TcTiPb2O6 (space group C2/m)
functional: DFT-r2SCAN
formation energy from the elements: -2.01 eV/atom

alpha-lithium oxide, element: Li, temperature: 600, vacancies: 2
functional: PET-MAD, by classical dynamics
log10 Li self-diffusivity (or upper limit) in MD simulations with a universal machine-learned force field at T = 600 K and 2% Li-site vacancy concentration: -6.56 cm²/s
log₁₀ of the MD-simulated 600 K Li ionic conductivity σ (Li vacancy fraction 2%, universal MLIP, may be an upper limit): -1.08 S/cm
activation energy for Li diffusion with 2% Li vacancies from MD with a universal potential: 0.27 eV

α-magnesium hydride
functional: DFT-r2SCAN
average volume per atom: 10.1 Å^3/atom
measured: volume 10.27 Å³/atom (diffraction)

LuAP (space group C2/c)
functional: DFT-HSE06
formation energy from the elements: -3.35 eV/atom

germanium dioxide (space group P-3m1)
functional: r2SCAN+rVV10
K_0: 84 GPa
measured: GeO2 (rutile, P42/mnm): bulk modulus 265 GPa (single crystal, isothermal, K' assumed 4, diamond anvil cell XRD)

PbHSI (space group C2/m)
functional: DFT-HSE06
calculated bandgap energy: 2.62 eV

Be3CuTi2 (space group R-3m)
functional: DFT-r2SCAN
D_calc: 4.44 g/cm³
energy above the convex hull of competing phases: -2 meV per atom
cohesive energy of the solid: 4.34 eV/atom
density of states at the Fermi level: 0.39 per eV per atom

Na2FeO4 (space group Cmcm)
functional: DFT-r2SCAN
D_calc: 2.94 g/cm³
energy above the convex hull of competing phases: -6 meV per atom
cohesive energy of the solid: 4.07 eV/atom

La8Mn3Fe4O24 (space group R-3)
functional: r2SCAN+U
D_calc: 6.58 g/cm³

SrPb3S4 (space group Pm-3m)
functional: r2SCAN+rVV10
ε_s: 156.2

VTiCaO5 (space group Pmn21)
functional: DFT-r2SCAN
elastic shear modulus: 48 GPa
Young's modulus of elasticity: 120 GPa

zinc metaphosphate (space group I-42m)
functional: DFT-PBE
formation energy from the elements: -2.02 eV/atom
measured: ZnP2O6 (phase not stated): formation enthalpy -497.9 kcal/mol (single crystal, 298.15 K)